Computed values

When RuAl2 (Fddd) is measured, the band gap is 0.3 eV (polycrystal, 95% dense, Arrhenius fit of resistivity above 500 K). We ran hybrid DFT (HSE06) on RuAl2 (space group Fddd) and found that its theoretical smallest direct band-gap energy E$_{g}$,dir is 1.71 eV and its theoretical band gap with SOC is 0.58 eV.
When apatite-type Pb$_{5}$(PO$_{4}$)$_{3}$F is calculated with hybrid DFT (HSE06), the theoretical smallest direct band-gap energy E$_{g}$,dir is 5.23 eV, the theoretical band gap with SOC is 4.57 eV and the theoretical minimum direct band gap with spin-orbit coupling is 4.73 eV.